First-principles data

HfNbNi (Ima2, #46), constrained to the TaNbNi lattice by GGA-PBEsol → density of electronic states g(E) within roughly 0.2 eV on either side of the Fermi level 0.941 states/eV per atom, direction-averaged Drude plasma frequency 3.606 eV, mean ρ_0 × λ over crystal directions 11.73 10⁻¹⁶ Ω m²
Ag2AuAsSe4 (I-4, #82) by GGA-PBEsol → density of electronic states g(E) within roughly 0.2 eV on either side of the Fermi level 0.259 states/eV per atom
PtZnIn2 (P63/mmc) by HSE06 hybrid DFT → density of electronic states g(E) within roughly 0.2 eV on either side of the Fermi level 0.421 states/eV per atom
Ta2N (P63/mmc) by r2SCAN meta-GGA → density of electronic states g(E) within roughly 0.2 eV on either side of the Fermi level 0.481 states/eV per atom
Hf3Te (Pm-3m, #221) by HSE06 hybrid DFT → density of electronic states g(E) within roughly 0.2 eV on either side of the Fermi level 0.737 states/eV per atom, average electron speed at the Fermi level 4.104 10⁵ m/s
CoPt3 (C2/m), +3.6% biaxial strain in the (001) plane by HSE12s → density of electronic states g(E) within roughly 0.2 eV on either side of the Fermi level 0.418 states/eV per atom, spin polarization near E_F -31.12 %, largest local magnetic moment (spin contribution) 2.652 μ_B, strain energy per atom 34.79 meV per atom, average in-plane stress (tensile positive) 9.893 GPa; vs expt.: unstrained CoPt3 (Pm-3m): ordered moment 1.64 μB (for Co, polarized neutron diffraction)
MoSi2-type Au2Al (I4/mmm), -1% biaxial strain in the (001) plane by SOGGA → density of electronic states g(E) within roughly 0.2 eV on either side of the Fermi level 0.231 states/eV per atom, average electron speed at the Fermi level 11.57 10⁵ m/s, strain energy per atom 1.802 meV per atom, average in-plane stress (tensile positive) -1.704 GPa
Ti4IrAu (P4/mmm, #123) by HSE06 hybrid DFT → density of electronic states g(E) within roughly 0.2 eV on either side of the Fermi level 0.290 states/eV per atom, shear modulus (VRH average) 88.83 GPa, E_VRH 227.4 GPa, elastic stiffness coefficient c11 315.2 GPa, elastic stiffness coefficient c12 89.92 GPa, elastic stiffness coefficient c13 139.3 GPa
HfMoN (P4/nmm, #129) by optB88-vdW → density of electronic states g(E) within roughly 0.2 eV on either side of the Fermi level 0.384 states/eV per atom
InAu2Al (P4/mmm) by r²SCAN+SOC → density of electronic states g(E) within roughly 0.2 eV on either side of the Fermi level 0.360 states/eV per atom, average electron speed at the Fermi level 10.97 10⁵ m/s
CoPt8 (I4/mmm, #139), pressurized to 5 GPa by r2SCAN meta-GGA (remark: doubtful: two programs disagree under PBEsol) → density of electronic states g(E) within roughly 0.2 eV on either side of the Fermi level 1.018 states/eV per atom
LiZnSn (F-43m, #216) by rev-vdW-DF2 → density of electronic states g(E) within roughly 0.2 eV on either side of the Fermi level 0.388 states/eV per atom, average electron speed at the Fermi level 11.07 10⁵ m/s
LiRuPdIn (F-43m) by GGA-PBEsol → density of electronic states g(E) within roughly 0.2 eV on either side of the Fermi level 0.799 states/eV per atom, average electron speed at the Fermi level 4.022 10⁵ m/s, shear modulus (VRH average) 47.58 GPa, E_VRH 127.8 GPa, elastic stiffness coefficient c11 171.0 GPa, elastic stiffness coefficient c12 118.4 GPa
NiGe (P2_13, #198) by DFT-LDA → density of electronic states g(E) within roughly 0.2 eV on either side of the Fermi level 0.388 states/eV per atom
ScMo2Si2 (P4/mbm, #127) by r2SCAN meta-GGA → density of electronic states g(E) within roughly 0.2 eV on either side of the Fermi level 0.679 states/eV per atom
Ga3AlN3Sb (R3m, #160) by HSE06 hybrid DFT (remark: doubtful) → density of electronic states g(E) within roughly 0.2 eV on either side of the Fermi level 0.112 states/eV per atom
Hf2VN3 (Immm, #71) by DFT-LDA → density of electronic states g(E) within roughly 0.2 eV on either side of the Fermi level 0.545 states/eV per atom, largest local magnetic moment (spin contribution) 0.000 μ_B
Pt2AgAu5 (I4/mmm, #139), under uniaxial strain of -2% in the [110] direction by r2SCAN meta-GGA → density of electronic states g(E) within roughly 0.2 eV on either side of the Fermi level 0.374 states/eV per atom, strain energy per atom 0.855 meV per atom, axial stress under uniaxial loading (tensile positive) -0.848 GPa
YNi2Ge (R-3m, #166) by WC → density of electronic states g(E) within roughly 0.2 eV on either side of the Fermi level 0.631 states/eV per atom, average electron speed at the Fermi level 5.025 10⁵ m/s
CsCl-type TiCu, constrained to the TiRu lattice by HSE06 hybrid DFT → density of electronic states g(E) within roughly 0.2 eV on either side of the Fermi level 0.452 states/eV per atom, spin polarization near E_F -9.63 %, largest local magnetic moment (spin contribution) 0.881 μ_B
Ba2Au4ZnGaIn2 (C222, #21), +2% (001) biaxial strain by BEEF-vdW (remark: doubtful) → density of electronic states g(E) within roughly 0.2 eV on either side of the Fermi level 0.562 states/eV per atom
V2Pd (P4/nmm, #129) by HSE06 hybrid DFT → density of electronic states g(E) within roughly 0.2 eV on either side of the Fermi level 0.626 states/eV per atom
SrLaCuIn (F-43m, #216) by LDA+SOC → density of electronic states g(E) within roughly 0.2 eV on either side of the Fermi level 0.781 states/eV per atom, average electron speed at the Fermi level 3.861 10⁵ m/s
B19 MoIr, +2% (001) biaxial strain by vdW-DF2 → density of electronic states g(E) within roughly 0.2 eV on either side of the Fermi level 0.799 states/eV per atom, average electron speed at the Fermi level 5.105 10⁵ m/s, strain energy per atom 20.13 meV per atom, average in-plane stress (tensile positive) 9.626 GPa